We ran r²SCAN on Ca2 Ga7 Mg1 (P-4m2) and found that its ΔH_f is -0.43 eV per atom. We ran r²SCAN on Co2 Hf4 Ni1 Pt1 (P-1) (superlattice, 2/2 stacking) and found that its mean Pt–neighbor distance (9 nearest neighbors) is 2.745 angstrom. When Co1 Mn2 Ni1 Si2 (P2_1/c) (superlattice, 2/2 stacking) is calculated with PBEsol, the density is 6.876 g/cm3, the average distance from each atom to its closest neighbor is 2.298 angstrom, the lattice constant a is 7.081 angstrom, the lattice constant b is 6.804 angstrom, the unit-cell edge length c is 5.688 angstrom and the conventional unit cell angle β is 90.05 °. We ran HSE06 on Mg2C3 (C2/m) and found that its theoretical band gap is 2.32 eV. When C1 Ga1 Zr3 (Cmcm) is calculated with SevenNet-0 (machine-learned potential), the Debye temperature derived from elastic moduli is 292.3 K. When ordered PtPdNiAl0.5Ga0.5 (Pmmm) (superlattice, 1/1 stacking) is calculated with HISS, the theoretical band gap is 0.00 eV. When C1 Ti2 (P-3m1) is calculated with optB88-vdW, the near-Fermi-level density of states (DOS, window half-width ≈ 0.4 eV) is 0.894 states/eV per atom. When Ga1 P1 (P4_2/mnm) is calculated with r²SCAN, the average volume per atom is 21.4 Å3/atom. Measurements on Ga1 P1 (F-43m) find a volume of 20.24 Å³/atom (diffraction). We ran DD-r²SCANH on Pb1 S6 Sn1 Th2 (Pm) (superlattice, 1/1 stacking) and found that its theoretical band gap is 1.83 eV. We ran LDA on YCu3As2 (P-3m1) and found that its near-Fermi-level density of states (DOS, window half-width ≈ 0.4 eV) is 0.121 states/eV per atom. When KRbTiCl5 (Pmm2) (2 + 2 superlattice) is calculated with PBEsol, the near-Fermi-level density of states (DOS, window half-width ≈ 0.4 eV) is 0.354 states/eV per atom, the spin polarization ratio near the Fermi energy is 92.82 % and the maximum atom-resolved spin moment is 0.731 Bohr magnetons. We ran PBEsol on ordered Ag2PbSe1.5S1.5 (Cm) (superlattice, 1/1 stacking) and found that its near-Fermi-level density of states (DOS, window half-width ≈ 0.4 eV) is 0.450 states/eV per atom. When Rb2CuAuC4 (P4/mmm) (1 + 1 superlattice) is calculated with PET-MAD-S 1.6 (machine-learned potential), the VRH shear modulus G is 15.53 GPa, the E_VRH is 40.34 GPa, the stiffness matrix element C11 is 27.33 GPa, the stiffness matrix element C12 is 14.55 GPa, the stiffness matrix element C13 is -0.44 GPa and the stiffness matrix element C33 is 343.1 GPa. When Sr3Ca3Sn2O (P3m1) (1 + 1 superlattice) is calculated with SOGGA, the theoretical band gap is 0.00 eV. When Sc2CuAl3 (P3m1) is calculated with LDA, the near-Fermi-level density of states (DOS, window half-width ≈ 0.4 eV) is 0.603 states/eV per atom. We ran WC on RbO (Cmce) and found that its ΔH_f is -1.26 eV per atom. In the lab, Rb2O2 (Immm) shows a formation enthalpy of -478.66 kJ/mol, or -1.2402 eV/atom (298 K). We ran rev-vdW-DF2 on ordered SnZnTe0.5S0.5Se (P3m1) (superlattice, 2/2 stacking) and found that its average volume per atom is 28.1 Å3/atom. We ran r²SCAN+SOC on Ag1 Ge1 Y1 (P6_3/mmc) and found that its average volume per atom is 21.3 Å3/atom. We ran HSE06 on C1 N1 Rb1 (R3m) and found that its ΔH_f is -0.28 eV per atom. When C1 N1 Rb1 (Fm-3m) is measured, the formation enthalpy is -117 kJ/mol (298.15 K). When cubic VC is calculated with PBEsol, the near-Fermi-level density of states (DOS, window half-width ≈ 0.4 eV) is 0.545 states/eV per atom. We ran SOGGA on Co1 Pd1 Si2 (Pmn2_1) (superlattice, 2/2 stacking) and found that its average volume per atom is 12.8 Å3/atom. We ran PBEsol on cubic Laves phase LaOs2 and found that its near-Fermi-level density of states (DOS, window half-width ≈ 0.4 eV) is 1.220 states/eV per atom, its stiffness matrix element C11 is 190.7 GPa, its stiffness matrix element C12 is 203.3 GPa and its stiffness matrix element C44 is 11.50 GPa. When Ag1 Pt1 Rh1 (P2/c) (superlattice, 2/2 stacking) is calculated with r²SCAN, the near-Fermi-level density of states (DOS, window half-width ≈ 0.4 eV) is 1.133 states/eV per atom, the VRH shear modulus G is 68.64 GPa, the E_VRH is 184.7 GPa, the Hill-averaged Poisson ratio is 0.345, the polycrystalline longitudinal sound velocity is 4.448 km s⁻¹ and the v_t (polycrystal) is 2.162 km s⁻¹. We ran PET-OMat-S (machine-learned potential) on Au1 Ga2 Re1 (Pmma) and found that its average volume per atom is 16.5 Å3/atom.